{"compound": "I2 Mo1 Se2 W1", "space_group": "Imm2", "method": "r²SCAN", "E_f [eV/atom]": -0.48}
{"compound": "Si1 Sn2 Zr5", "space_group": "I4/mcm", "method": "r²SCAN", "magnetic moment [μB per atom]": 0.00}
{"compound": "Ge1 S4 Sr2", "space_group": "P21/m", "method": "HSE06", "calculated direct gap E_g^dir [eV]": 3.50}
{"compound": "Ar1 B2 Be1 F2 O3", "space_group": "R32", "method": "HSE06", "E_f [eV/atom]": -2.44}
{"compound": "BrF", "space_group": "P1", "method": "r2SCAN+rVV10", "magnetic moment [μB per atom]": 0.00}
{"compound": "TlFeI3", "space_group": "Pnma", "method": "r2SCAN+U", "magnetic moment [μB per atom]": 0.00}
{"compound": "Ni1 S2 V1", "space_group": "P2/c", "method": "r²SCAN", "D_calc [g/cm3]": 4.89, "energy of cohesion [eV/atom]": 4.69}
{"compound": "epsilon-vanadium oxyphosphate", "space_group": "Cc", "method": "r²SCAN", "average volume per atom [Å³/atom]": 11.7, "experimental value": "VO(PO4) (Pnma): volume = 11.87 Å³/atom (diffraction)"}
{"compound": "Cd1 Cl2 Cu3 H6 O6", "space_group": "R-3m", "method": "r2SCAN+rVV10", "E_f [eV/atom]": -1.03}
{"compound": "Ag2 Li1 O2", "space_group": "P2/m", "method": "r²SCAN", "average volume per atom [Å³/atom]": 16.6}
{"compound": "stannous oxide", "space_group": "R3c", "method": "optB86b-vdW", "magnetic moment [μB per atom]": 0.00}
{"compound": "FeAlTiO5", "space_group": "Cmc21", "method": "r2SCAN+U", "E_f [eV/atom]": -2.79}